Calculated properties

hafnium oxide (P42/nmc) / PBE / calculated lowest direct bandgap: 4.73 eV; vs observed: HfO2 (monoclinic, P21/c): smallest direct gap = 5.61 eV (powder, 300 K, diffuse reflectance)
Ca3Pd4B4C3 (I4/mmm) / r²SCAN+rVV10 / cell volume per atom: 13.5 Å^3/atom